DFT results

Ti3C (#65)
functional: PBEsol
density of electronic states g(E) within roughly 0.2 eV on either side of the Fermi level: 0.721 states/eV per atom
mean Fermi velocity ⟨v_F⟩: 2.808 10⁵ m/s
direction-averaged Drude plasma frequency: 3.613 eV
bulk resistivity × MFP, directional mean: 12.45 10⁻¹⁶ Ω m²

V6Cu3Ag (#38)
functional: PBEsol
density of electronic states g(E) within roughly 0.4 eV on either side of the Fermi level: 0.786 states/eV per atom
Hill shear modulus: 65.30 GPa
Hill-averaged Young's modulus: 175.1 GPa
max. Γ phonon freq. (computed cell): 314.7 1/cm
enthalpy of mixing ΔH_mix from the I4/mmm end members V3Ag2 and V3Cu2: 27.98 meV/atom
Poisson's ratio (Voigt–Reuss–Hill average): 0.341

La2O3 (R-3c)
functional: HISS
computed E_gap: 5.8 eV
lab value: La2O3 (P-3m1): band gap = 5.5 eV (optical edge)

Na2Li2SrP2 (#166)
functional: MACE-MPA-0 (machine-learned potential)
C44: 27.03 GPa
Poisson's ratio (Voigt–Reuss–Hill average): 0.212
v_L (polycrystal): 5.884 km s⁻¹
S-wave velocity of the polycrystalline material: 3.558 km s⁻¹
Debye temperature from elastic constants: 423.9 K

Na2ScSbSe4 (#10)
functional: r2SCAN
lowest Γ-point phonon frequency excluding acoustic modes (imaginary reported as negative): 61.97 1/cm
mean clamped-ion dielectric constant: 8.305
isotropically averaged refractive index n(λ → ∞): 2.882

ordered Mg0.25Cd0.75F2 (#71)
functional: PET-MAD-S 1.6 (machine-learned potential)
E_f: -2.8 eV/atom

NiCu5 (#187)
functional: PBEsol
density of electronic states g(E) within roughly 0.2 eV on either side of the Fermi level: 0.467 states/eV per atom
direction-averaged Drude plasma frequency: 6.827 eV
bare in-plane plasma frequency ω_p,ab: 7.281 eV
Drude plasma energy ħω_p along the c axis: 5.812 eV
bulk resistivity × MFP, directional mean: 7.276 10⁻¹⁶ Ω m²
product of resistivity and electron mean free path in the ab plane: 6.183 10⁻¹⁶ Ω m²

Gd2S3-type scandium oxide
functional: PBEsol
lowest Γ-point phonon frequency excluding acoustic modes (imaginary reported as negative): 94.76 1/cm
mean clamped-ion dielectric constant: 5.686
isotropically averaged refractive index n(λ → ∞): 2.385
lab value: Sc2O3 (Ia-3): electronic permittivity = 3.96 (square of refractive index), refractive index = 1.994 (at 589 nm)

AgIn3Sb2Te2 (#115), +1% biaxial strain in the (001) plane
functional: BLYP
strain energy E_s: 0.957 meV/atom
average in-plane stress (tensile positive): 0.405 GPa

SrZnSi3 (I4mm)
functional: HSE06
density of electronic states g(E) within roughly 0.2 eV on either side of the Fermi level: 0.242 states/eV per atom

MgHgZn2Te4 (#115)
functional: r2SCAN+D4
remark: doubtful: it includes the strain energy of another functional's geometry
E_f: -0.6 eV/atom

FeCoAl2 (#225)
functional: PBEsol
remark: without LO-TO splitting
highest phonon wavenumber at q = 0 (without LO–TO splitting): 371 1/cm